Calculated properties

LiLaNI in P4/nmm by a learned potential, which relaxed it where DFT didn't -> volume V from ML-potential-only geometry optimization 24.36 A^3/atom, MLIP formation energy of the MLIP-relaxed structure -1.180 eV atom⁻¹, MLIP E_hull (MLIP-relaxed structure) 254 meV per atom
RhSeI in P6₃mc by rev-vdW-DF2 -> ΔHf -0.28 eV atom⁻¹
W2BeB2 in Immm by r²SCAN -> magnetic moment per atom 0.00 Bohr magnetons per atom
rhombohedral LaOF in R-3m by HSE06 -> atomic volume 15.9 A^3/atom; vs experiment: volume = 15.96 Å³/atom (diffraction)
Y₃PbC in Pm3̄m by PBE -> crystal density 6.79 g/cm^3, formation energy with respect to competing phases -118 meV per atom, atomization energy per atom 5.26 eV atom⁻¹, total DOS at the Fermi energy 0.47 per eV per atom
CsKF₂ in Fd3̄m by r²SCAN -> atomic volume 22.8 A^3/atom
Be₃B₂O₆ in Cm by r²SCAN -> ΔHf -2.73 eV atom⁻¹; vs experiment: Be3B2O6 (phase not stated): formation enthalpy = -3139.3 kJ/mol (298.15 K)
MnS₃ in C2/m by PBE -> crystal density 3.63 g/cm^3, formation energy with respect to competing phases 171 meV per atom, atomization energy per atom 3.53 eV atom⁻¹, total DOS at the Fermi energy 0.33 per eV per atom
Li₃Lu₃Te₂O₁₂ in P1 by HSE06 -> magnetic moment per atom 0.00 Bohr magnetons per atom
LaBC₅ in C2 by r²SCAN -> magnetic moment per atom 0.00 Bohr magnetons per atom
full-Heusler GdPd₂Sn by PBE -> atomic volume 20.1 A^3/atom
Co₅O₈ in Cmc2₁ by r2SCAN+U -> modulus of elasticity in shear 92.4 GPa, Young's modulus 240 GPa
Lu3AuAl5 in P-62m by r²SCAN -> ΔHf -0.62 eV atom⁻¹
Cs₃Mn₆Te₈ in C2 by PBE -> magnetic moment per atom 0.53 Bohr magnetons per atom
RbTlMgF6 in Imma, no spin by r²SCAN -> atomic volume 17.2 A^3/atom
MnPd₂O₆ in P3̄1m by r2SCAN+U (remark: the magnetic order is undecided) -> magnetic moment per atom 0.33 Bohr magnetons per atom
NaLi₂BeAlS₄ in P2₁, spin polarization neglected by r2SCANh -> calculated minimum vertical gap between the valence and conduction bands 5.25 eV, crystal density 1.92 g/cm^3
VNi6Si in P4/mmm by r²SCAN -> modulus of elasticity in shear 112 GPa, Young's modulus 290 GPa
AuCl in Cmme by r2SCAN+D4 -> atomic volume 25.0 A^3/atom
BiCuOTe in P4/nmm by HSE06 -> calculated band-gap energy 0.53 eV; vs experiment: band gap = 0.4 eV (approximate value)
CaY₂O₄ in Cmcm by r²SCAN -> crystal density 4.74 g/cm^3, formation energy with respect to competing phases 74 meV per atom, atomization energy per atom 6.71 eV atom⁻¹
Cu₃SiSe₄ in I4̄2m by PBE -> atomic volume 21.1 A^3/atom
La₂CuFeO₆ in R3̄ by r2SCAN+U -> magnetic moment per atom 0.30 Bohr magnetons per atom
Co6NiPt in P-6m2 by r²SCAN -> magnetic moment per atom 1.51 Bohr magnetons per atom